First-principles data

Hf₃Si₃N₈ in Pm, #6, in the Ge₃Si₃N₈ lattice / GLLB-SC (remark: doubtful) / m_e* 0.92 mₑ
tin zinc sulfide SnZnS₂, freestanding sheet / DFT (PBE) / m_e* 0.55 mₑ
GeZrO₄ in Pmn2₁, #31 / DFT (PBEsol) / m_e* 0.39 mₑ
TiSiO₄ in F-43m, #216 / DFT (r2SCAN) / m_e* 3.85 mₑ
P2O3 in Fd-3m / r2SCAN+D3(BJ) / m_e* 2.72 mₑ
BiSBr, freestanding sheet, strained -0.75% along both in-plane axes / DFT (PBE) / m_e* 0.15 mₑ
Rh2O3 in R-3c, +1.6% biaxial strain in the (0001) plane / DFT (PBE) / m_e* 2.17 mₑ
Na₂La₂O₃Se in Imm2, #44 / DFT (PBE) / m_e* 0.44 mₑ
thallium gallium sulfide TlGaS₂ in P3m1, #156 / PBE+D3(BJ) (remark: doubtful: the gap is so narrow that the bands may be inverted) / m_e* 0.08 mₑ
ordered Sn₀.₂₅Si₀.₇₅ in P3, #143 / DFT (PBEsol) (remark: doubtful: the gap is so narrow that the bands may be inverted) / m_e* 0.28 mₑ
lead hafnium titanium oxide Pb₂HfTiO₆ in P4mm, #99 / DFT (PBE) (remark: doubtful) / m_e* 0.51 mₑ
Nb2O5 in Cmmm, +1% uniaxial strain along [001] / DFT (PBEsol) (remark: doubtful) / m_e* 0.38 mₑ; vs experiment: Nb2O5 (α): electron mass = 4 m_e (oxygen-deficient, n-type, Seebeck effect)
magnesium hafnium tin oxide Mg₃HfSn₂O₉ in P4/mmm, #123 / DFT (PBEsol) / m_e* 0.24 mₑ
lanthanum niobium oxide LaNbO₄ in P-4m2, #115, in the LuNbO₄ lattice / DFT (r2SCAN) / m_e* 0.76 mₑ
Na2In2S3 in C2/m / RPBE / m_e* 0.27 mₑ
ZnCdGaSc₃O₈ in R3m, #160, in the ZnCdGaAl₃O₈ lattice / DFT (r2SCAN) / m_e* 0.40 mₑ
Ba₂ZrGeO₆ in Amm2, #38 / DFT (PBEsol) / m_e* 0.35 mₑ
PbSi6C7 in R3m / r2SCAN+rVV10 / m_e* 0.38 mₑ
Mg₂NF in P-3m1, #164 / DFT-LDA (remark: doubtful: the gap is so narrow that the bands may be inverted) / m_e* 0.13 mₑ
Zn2HfGeO6 in R3 / DFT (PBE) / m_e* 0.30 mₑ
Na₃ScF₂Cl₄ in I4/mmm, #139, in the Na₃ScF₂Br₄ lattice / DFT (r2SCAN) (remark: doubtful) / m_e* 4.77 mₑ
SiO2 in P6222, +0.75% biaxial strain in the (10-10) plane / PBE+D3(BJ) / m_e* 0.52 mₑ; vs experiment: SiO2 (amorphous): electron mass = 0.5 m_e (film, tunnelling effective mass, thermally grown thin oxide, Fowler-Nordheim tunnelling)
Sn4Se5S3 in Cm, +1% uniaxial strain along [100] / r2SCAN+D3(BJ) / m_e* 0.37 mₑ
Cs₂PbGeI₆ in Fm-3m, #225, +2% (001) biaxial strain / DFT (PBEsol) / m_e* 0.13 mₑ
TiSi₂O₆ in C222, #21, under an applied pressure of 4 GPa / DFT (PBEsol) (remark: doubtful) / m_e* 2.77 mₑ
Pb₆SeTe₅ in P2/m, #10 / DFT (PBEsol) (remark: doubtful) / m_e* 0.12 mₑ
SnGeSeTe in Pmn2₁, #31 / optB88-vdW / m_e* 0.28 mₑ
ordered MoS₀.₇₅Te₁.₂₅ in Cm, #8, -3.6% strain along [010], no Poisson relaxation / r2SCAN+rVV10 / m_e* 0.56 mₑ
lonsdaleite (C) in P63/mmc, -0.8% biaxial strain in the (0001) plane / RPBE / m_e* 0.38 mₑ; vs experiment: unstrained C (diamond, Fd-3m): electron mass = 0.386 m_e (single crystal, conductivity, time-resolved cyclotron resonance)
HgZn₃S₂Se₂ in Amm2, #38, -1% (010) biaxial strain / WC / m_e* 0.09 mₑ
Na2O in Fm-3m / DFT-LDA / m_e* 0.33 mₑ
tetragonal SrTiO3 in I4/mcm, -2.4% biaxial strain in the (001) plane / mBJ / m_e* 0.89 mₑ; vs experiment: unstrained SrTiO3 (I4/mcm): electron mass = 1.5 m_e (single crystal, quantum oscillations)